Simulation summary

We ran hybrid DFT (HSE06) on a sheet of C (remark: doubtful) and found that its workfunction is 4.27 eV.
We ran DFT (r2SCAN) on TaNb<sub>3</sub>VN<sub>5</sub> [R3m, #160] (at p = 6 GPa) and found that its mean atomic volume is 10.2 A^3/atom.
We ran DFT (PBE) on ordered Ge<sub>0.75</sub>Si<sub>0.25</sub> [P-4m2, #115] (uniaxially strained by +1.5% along [100]) (remark: without LO-TO splitting) and found that its maximum zone-center phonon frequency (no LO-TO splitting) is 380 cm-1.
We ran hybrid DFT (HSE06) on a sheet of MoS2 and found that its calculated electronic band gap is 2.31 eV.
When B2 NiAl [Pm-3m, #221] ((110)-plane biaxial strain: -1.6%) is calculated with PET-MAD-S 1.6 (machine-learned potential), the wavenumber of the lowest-lying optical phonon at the Brillouin zone centre (negative if imaginary) is 302.1 cm-1.
We ran SevenNet-l3i5 (machine-learned potential) on MgMnCo<sub>2</sub>Ag<sub>2</sub> [P2<sub>1</sub>/m, #11] (uniaxially strained by -1.5% along [001]) and found that its strain energy per atom is 1.218 meV per atom and its uniaxial stress (+ tensile, − compressive) is -1.752 GPa.
When Na2TiMoO6 [R3] (+1.5% biaxial strain in the (0001) plane) is calculated with DFT (LDA), the electron effective mass is 0.86 m_0.
When fcc Ir [Fm-3m] is calculated with DFT (PBE) (remark: doubtful), the bulk elastic modulus is 349 GPa. When it is measured, the bulk modulus is 355 GPa.
We ran DFT (PBEsol) on NbWMo [P3m1, #156] ((0001)-plane biaxial strain: -1%) and found that its avg. Fermi velocity v<sub>F</sub> is 7.760 10⁵ m/s, its strain energy per atom is 3.981 meV per atom and its average of the two in-plane principal stresses (tension taken as positive) is -3.746 GPa.
When an isolated sheet of ordered Sb<sub>2</sub>Se<sub>2.5</sub>S<sub>0.5</sub> (in-plane uniaxial ε = +1.6%, ⊥ shortest lattice translation) is calculated with DFT (PBEsol), the E<sub>vac</sub> − E<sub>CBM</sub> is 4.75 eV.
When rock-salt NbC [Fm-3m] is calculated with DFT (r2SCAN), the mean atomic volume is 11.2 A^3/atom. When it is measured, the volume is 11.16 Å³/atom (diffraction).
When LaBiAl2O6 [P4/nbm] is calculated with DFT (PBE), the electron effective mass is 0.61 m_0.
We ran DFT (PBE) on SnO2 [P3121] (+1% biaxial strain in the (10-10) plane) and found that its electron effective mass is 0.38 m_0. As measured, unstrained SnO2 (P42/mnm) has an electron mass of 0.3 m_e (density-of-states).
We ran MS2 on LaFeO<sub>3</sub> [Pm-3m, #221] (same cell size and shape as SrFeO<sub>3</sub>) and found that its density of electronic states g(E) within roughly 0.2 eV on either side of the Fermi level is 0.726 states/eV per atom, its spin polarization around the Fermi energy is -100 % and its largest on-site spin moment is 0.848 μ_B. Measurements on unstrained LaFeO3 (Pnma) find an ordered moment of 3.77 μB (powder, for Fe, time-of-flight neutron diffraction).
When NaFeH<sub>4</sub> [Cmmm, #65] is calculated with DFT (LDA), the net magnetization is 0.29 μ_B/atom.
We ran GW (G₀W₀@LDA) on WZ GaAs and found that its calculated minimum direct energy gap is 0.946 eV. Experimentally, GaAs (cubic, F-43m) has a band gap of 1.4 eV (298 K).
We ran vdW-DF-cx on YGaN2 [P3m1] (remark: doubtful) and found that its hole conductivity effective mass (directional harmonic mean) is 1.711 m_0.
When an isolated sheet of ordered W<sub>0.5</sub>Mo<sub>0.5</sub>Se<sub>2</sub> (uniaxial ε = +0.8% along the shortest lattice translation) is calculated with HSE06@PBE, the calculated minimum direct energy gap is 2.048 eV.
When MgGePb<sub>2</sub>N<sub>4</sub> [I-4, #82] is calculated with PET-MAD-S 1.6 (machine-learned potential), the mean atomic volume is 15.3 A^3/atom.
We ran DFT (PBEsol) on Pt<sub>3</sub>Al<sub>4</sub> [C2/m, #12] (same cell size and shape as Ni<sub>3</sub>Al<sub>4</sub>) and found that its avg. NN distance r<sub>NN</sub> is 2.407 Å and its average first-shell bond length around the Pt site is 2.599 Å.
When MgHgSe2 [P3m1] (-0.75% uniaxial strain along [1-100]) is calculated with vdW-DF-cx, the mean atomic volume is 28.6 A^3/atom.
We ran DFT (LDA) on an isolated sheet of NbSSe (+1.5% equibiaxial in-plane strain) and found that its density of electronic states g(E) within roughly 0.2 eV on either side of the Fermi level is 0.920 states/eV per atom, its strain energy per atom is 6.012 meV per atom and its mean in-plane 2D stress (positive = tensile) is 2.014 N/m.
When MnTa2Fe [P4/mmm] is calculated with DFT (LDA), the calculated electronic band gap is 0.00 eV.
When Th<sub>2</sub>Cu [I4/mcm, #140] is calculated with DFT (r2SCAN), the D<sub>calc</sub> is 11.47 g cm⁻³, the avg. NN distance r<sub>NN</sub> is 3.015 Å, the a is 7.316 Å, the lattice constant c is 5.710 Å and the Cu-site bond length averaged over the 2 nearest neighbours is 2.855 Å. As measured, it has a = 7.28, c = 5.75 Å (C16).
We ran DFT (PBE) on Ba<sub>2</sub>BiTaO<sub>6</sub> [P4/mmm, #123] and found that its ΔE<sub>f</sub> is -2.38 eV atom⁻¹.
When Ni<sub>2</sub>CuSn [Amm2, #38] is calculated with DFT (PBE), the density of electronic states g(E) within roughly 0.2 eV on either side of the Fermi level is 0.631 states/eV per atom.
We ran revPBE on MnAs2O6 [P-31m] (remark: without LO-TO splitting) and found that its maximum zone-center phonon frequency (no LO-TO splitting) is 655 cm-1.
When K<sub>2</sub>SbNbO<sub>6</sub> [P4/mmm, #123] is calculated with DFT (PBEsol) (remark: doubtful), the hole conductivity effective mass (directional harmonic mean) is 1.221 m_0.
When VZn2Al [P4/mmm] is calculated with DFT (PBE), the mean atomic volume is 14.1 A^3/atom.
When BC<sub>2</sub>As [Pmm2, #25] is calculated with revPBE, the ΔE<sub>f</sub> is 0.63 eV atom⁻¹.
When half-Heusler TaFeSb [F-43m, #216] is calculated with PET-OMat-S (machine-learned potential) (remark: without LO-TO splitting), the maximum zone-center phonon frequency (no LO-TO splitting) is 261 cm-1.
We ran PBEsol+D3(BJ) on CeB<sub>6</sub> [Pm-3m, #221] and found that its largest on-site spin moment is 0.521 μ_B. Measurements on it find an ordered moment of 0.7 μB (CaB6 type, for Ce, 1.3 K).